Simulation summary

Q: What does BLYP give for GaPdSr in P-6m2, no. 187?
A: The E_form is -0.77 eV per atom.

Q: What does SOGGA give for γ′-Ni3Al in Pm-3m (+2.4% biaxial strain in the (110) plane)?
A: The magnetic moment is 0.18 Bohr magnetons per atom.
When unstrained Ni3Al (Pm-3m) is measured, the net moment is 0.0563 μB/atom (at a low temperature).